Within GGA-PBE, Li_C in a sheet of C (carbon) (1 of 32 replaced) is found to have a lattice constant a of 2.476 Å, a height between the outermost atoms of 1.625 Å, a mean distance from the doped site to its 3 nearest neighbours of 2.059 Å and a change in area per atom of 0.637 %.

ThCr2Si2-type LaCo2P2 was studied in GGA-PBEsol, where its lattice constant a equals 3.736 Å, its lattice constant c equals 11.08 Å, its density equals 6.844 g/cm³, its mean distance to the nearest neighbour equals 2.377 Å and its shortest distance between two atoms equals 2.198 Å. Experimentally, LaCo2P2 (I4/mmm) has a = 3.815, c = 11.04 Å.

CuBiOTe (space group P4/nmm) was studied in GGA-PBEsol, where its lattice constant a equals 3.997 Å and its lattice constant c equals 9.524 Å. When CuBiOTe (P4/nmm) is measured, a = 4.039, c = 9.527 Å (293 K, neutron powder diffraction).

the Hf-Os compound HfOs (space group R-3m) (at a (111) biaxial strain of +2%) was studied in GGA-PBE, where its lattice constant a equals 4.695 Å and its lattice constant c equals 5.550 Å.

Pt4Se7Te (space group Cm) was studied in PBE+D3(BJ), where its lattice constant a equals 20.49 Å, its lattice constant b equals 3.811 Å, its lattice constant c equals 6.593 Å, its density equals 9.941 g/cm³, its mean distance to the nearest neighbour equals 2.540 Å and its β of the conventional cell equals 108.6 °.

Within rev-vdW-DF2, Cu_Ge (site 1 of 2) in Ge2BiSbTe5 (space group R3m) (12.5% Cu substitution) is found to have a lattice constant a of 4.241 Å, a lattice constant c of 53.72 Å, a mean distance from the doped site to its 3 nearest neighbours of 2.551 Å and a change in volume per atom of -1.004 %.

titanium tantalum niobium nitride (TiTaNb2N4) (space group P3m1) was studied in r²SCAN, where its lattice constant a equals 2.957 Å and its lattice constant c equals 10.94 Å.

Within PBE+D3(BJ), P_Se (site 2 of 3) in WMoSSe3 (space group Pmn21) (16.7% P substitution) is found to have a lattice constant a of 3.248 Å, a lattice constant b of 12.23 Å, a lattice constant c of 5.619 Å, a mean distance from the doped site to its 3 nearest neighbours of 2.417 Å and a change in volume per atom of -3.198 %.

A vanadium substitutional on molybdenum in beta-molybdenum disilicide (16.7% V substitution) was studied in r²SCAN, where its lattice constant a equals 4.589 Å, its lattice constant c equals 6.512 Å, its mean distance from the doped site to its 10 nearest neighbours equals 2.591 Å and its change in volume per atom equals -0.921 %.

Within r²SCAN, Si8CGe7 (space group P1) is found to have a lattice constant a of 5.386 Å, a lattice constant b of 6.584 Å and a lattice constant c of 10.09 Å.

In2CS (space group R3m) was studied in GGA-PBE, where its lattice constant a equals 3.840 Å and its lattice constant c equals 20.11 Å.

Within PBE+D3(BJ), Si substituting for P (site 1 of 2) in SnP2O6 (space group R3) (12.5% Si) is found to have a lattice constant a of 5.133 Å, a lattice constant c of 16.56 Å, a mean distance from the doped site to its 3 nearest neighbours of 1.610 Å and a change in volume per atom of -0.627 %.

Na substituting for Hf (site 3 of 4) in Hf4ZrTi2IrSi8 (space group Pm) (25% Na) was studied in r²SCAN, where its lattice constant a equals 6.795 Å, its lattice constant b equals 3.752 Å, its lattice constant c equals 10.18 Å, its mean distance from the doped site to its 7 nearest neighbours equals 2.754 Å and its change in volume per atom equals 1.199 %.

A freestanding sheet of HfSnS2Se2 was studied in GGA-PBEsol, where its lattice constant a equals 3.666 Å, its lattice constant b equals 6.505 Å and its height between the outermost atoms equals 3.226 Å.

Within GGA-PBEsol, NaPO2 (space group Imm2) is found to have a lattice constant a of 3.446 Å, a lattice constant b of 5.805 Å, a lattice constant c of 6.143 Å, a density of 2.323 g/cm³, a mean distance to the nearest neighbour of 1.764 Å and a mean distance from P to its 2 nearest neighbours of 1.525 Å.

Within GGA-PBE, C substituting for P (next to 2 Al, 1 Ga and 1 P) in Ga2AlP3 (space group C2/m) (8.33% C) is found to have a lattice constant a of 19.87 Å, a lattice constant b of 3.794 Å, a lattice constant c of 6.815 Å, a mean distance from the doped site to its 4 nearest neighbours of 2.006 Å and a change in volume per atom of -4.554 %.

AgBiAsI (space group R3m) was studied in GGA-PBE, where its lattice constant a equals 4.215 Å and its lattice constant c equals 22.88 Å.

Within GGA-PBEsol, NiWO4 (nickel tungstate) (space group P2/c) (remark: not the ground state) is found to have a lattice constant a of 4.530 Å, a lattice constant b of 5.624 Å, a lattice constant c of 4.893 Å, a density of 8.166 g/cm³, a mean distance to the nearest neighbour of 1.878 Å and a β of the conventional cell of 90.13 °. As measured, it has a = 4.6, b = 5.666, c = 4.912 Å (powder X-ray diffraction, on the paper's own axes).

hexagonal BaVSe3 (space group P63/mmc) was studied in GGA-PBE, where its lattice constant a equals 7.009 Å, its lattice constant c equals 5.987 Å, its density equals 5.545 g/cm³, its mean distance to the nearest neighbour equals 2.715 Å and its mean distance from Ba to its 12 nearest neighbours equals 3.558 Å. In experiments on it, a = 6.999, c = 5.862 Å (diffraction).

Al_Si (site 2 of 2) in ruthenium nickel silicide (RuNiSi2) (space group Pmn21) (25% Al substitution) was studied in r²SCAN, where its lattice constant a equals 3.022 Å, its lattice constant b equals 5.553 Å, its lattice constant c equals 6.202 Å, its mean distance from the doped site to its 8 nearest neighbours equals 2.514 Å and its change in volume per atom equals 2.013 %.

cubic nickel oxide was studied in GGA-PBE, where its lattice constant a equals 4.215 Å, its density equals 6.625 g/cm³, its mean distance to the nearest neighbour equals 2.107 Å and its mean distance from Ni to its 6 nearest neighbours equals 2.107 Å. As measured, it has a = 4.17 Å (powder XRD) and a density of 6.72 g/cm³ (fcc).

Sb_Te in tellurium-I (5.56% Sb substitution) was studied in PBE+D3(BJ), where its lattice constant a equals 4.366 Å, its lattice constant c equals 5.806 Å, its mean distance from the doped site to its 2 nearest neighbours equals 2.931 Å and its change in volume per atom equals -0.365 %.

Within r²SCAN, BaI2 (barium iodide) (space group P31m) is found to have a lattice constant a of 9.223 Å and a lattice constant c of 5.218 Å.

Within GGA-PBE, niobium titanium silicide (NbTi7Si8) (space group Pmmm) is found to have a lattice constant a of 4.288 Å, a lattice constant b of 7.237 Å and a lattice constant c of 7.610 Å.